Calculated properties

Crystal; Symmetry; Case; Functional; Result; lab value
SnIr2O6; R-3m; -; r²SCAN+rVV10; volume 12.0 Å3/atom; -
Al9Co2; #14; -; DFT (r2SCAN); magnetic moment 0.00 μ_B/atom; -
Nb2MoO7; C2/c; -; HSE06+D3; volume 11.5 Å3/atom; -
AlIn2O4; #11; -; DFT (r2SCAN); "calculated density 5.94 g/cm^3; formation energy with respect to competing phases 50 meV atom⁻¹; cohesion energy 5.06 eV per atom"; -
InNaSe2; #166; -; r²SCAN+rVV10; volume 23.7 Å3/atom; volume = 23.79 Å³/atom (diffraction)
Al2Co5Ca3Si5; #25; -; DFT (r2SCAN); magnetic moment 0.00 μ_B/atom; -
Mn2VC; #62; double counting: fixed, bands: r2scan, kelvin: 600; r²SCAN+DMFT at 600 K with a fixed double counting, paramagnetic; "energy gap from paramagnetic DMFT 0.0 eV; m*/m_band (DMFT) 1.44; γ per formula unit (DMFT) 10.8 mJ/(mol K²); maximum single-axis long-lived local moment of the paramagnetic phase from DMFT 0.36 Bohr magnetons; largest unscreened (instantaneous) local moment along one axis within DMFT 1.99 Bohr magnetons"; -
ZrSr3Se5; #63; -; DFT (r2SCAN); formation enthalpy -2.01 eV per atom; -
Co2CrVSi2; #26; -; DFT (r2SCAN); "maximum local moment m_max 2.65 Bohr magnetons; magnetisation μ_0M 0.00 T"; -
Hf6AlP2; P-6; -; r²SCAN+rVV10; "calculated density 11.62 g/cm^3; formation energy with respect to competing phases 16 meV atom⁻¹; cohesion energy 6.52 eV per atom; electronic density of states at the Fermi level N(E_F) 0.36 per eV per atom"; -
Sc2Te3; C2/m; no spin; r²SCAN+rVV10; "calculated density 5.26 g/cm^3; cohesion energy 4.57 eV per atom; electronic density of states at the Fermi level N(E_F) 0.125 per eV per atom"; "Sc2Te3 (hexagonal): density = 5.29 g/cm³ (298 K); Sc2Te3 (phase not stated): cohesive energy = 4.38 eV per atom (heats of formation)"
MoSiO5; #128; -; r²SCAN+rVV10; volume 13.7 Å3/atom; -
VSn2O4F; #61; -; r²SCAN+rVV10; volume 13.4 Å3/atom; -
TaY2Te5; #2; -; r²SCAN+rVV10; volume 32.3 Å3/atom; -
Hg2IF; #113; -; hybrid DFT (HSE06); "theoretical smallest direct band-gap energy E_g,dir 2.69 eV; theoretical band gap in the presence of spin-orbit coupling 2.57 eV"; -
TcClF3; #7; -; r²SCAN+rVV10; "calculated density 3.78 g/cm^3; formation energy with respect to competing phases 102 meV atom⁻¹; cohesion energy 4.07 eV per atom"; -